According to revPBE+D3(BJ), PbGeO4 in #65 has a computed band-gap energy of 0.00 eV.

According to hybrid DFT (HSE06), a (100)-oriented InBAlAs3 surface in #44 (thickness t = 7.6 Å) (remark: doubtful: the step to a band edge, which was taken from another method's bands, may not hold here) has a computed band-gap energy of 0.35 eV.

At the HSE06@PBE level, a sheet of ZrPtS2Se2 in Pm (2 layers) shows a computed band-gap energy of 0.99 eV.

At the revPBE level, BaCaGe2O6 in #123 shows a computed band-gap energy of 0.23 eV.

At the DFT (PBEsol) level, a 2D form of CdI2-type PtO2 (thickness 1 layer) shows a computed band-gap energy of 1.71 eV. Experimentally, PtO2 (P-3m1) has a band gap of 1.8 eV (nanostructure, quoted from Jin et al.).

At the HSE06@PBE level, a sheet of Sb2SeTe2 in R3m (1 layer) shows a computed band-gap energy of 1.18 eV. Experiment gives bulk Sb2SeTe2 (alloy, R-3m) a band gap of 0.24 eV (300 K, infrared transmission).

At the HSE06@PBE level, GaTe in R3m shows a computed band-gap energy of 0.86 eV. Experiment gives GaTe (layered, C2/m) a band gap of 1.8 eV (0 K).

At the hybrid DFT (HSE06) level, Cu2InAlO4 in #164 shows a computed band-gap energy of 2.10 eV.

At the HSE06@PBE level, orthorhombic tridymite (SiO2) in #20 shows a computed band-gap energy of 7.36 eV. Experimentally, SiO2 (hexagonal, P3121) has a band gap of 8.9 eV (direct).

According to DFT (r2SCAN), the (110) surface of CoCu2 in I4/mmm (6.9 Å film) has a computed band-gap energy of 0.00 eV.

At the HSE06@PBE level, NaLuS2 in #166 shows a computed band-gap energy of 3.36 eV.

At the HSEsol level, InAlAsBi in R3m shows a computed band-gap energy of 0.00 eV.

At the PBE0 level, Lu3TaO7 in #20 shows a computed band-gap energy of 5.70 eV.

At the r²SCAN+rVV10 level, a (11-20)-oriented PtCoO2 surface in #166 (thickness t = 4.3 Å) shows a computed band-gap energy of 0.00 eV. In the lab, bulk PtCoO2 (delafossite 3R, R-3m) shows a band gap of 0 eV (metallic, no gap).

At the DFT (PBEsol) level, a (001)-oriented slab of ZrO2 (around 8 angstroms thick, outermost oxygen swapped out for sulfur) shows a computed band-gap energy of 1.44 eV.

At the DFT (PBE) level, a (11-20)-oriented CdZn2Te3 surface in #156 (thickness t = 8.9 Å) shows a computed band-gap energy of 1.57 eV.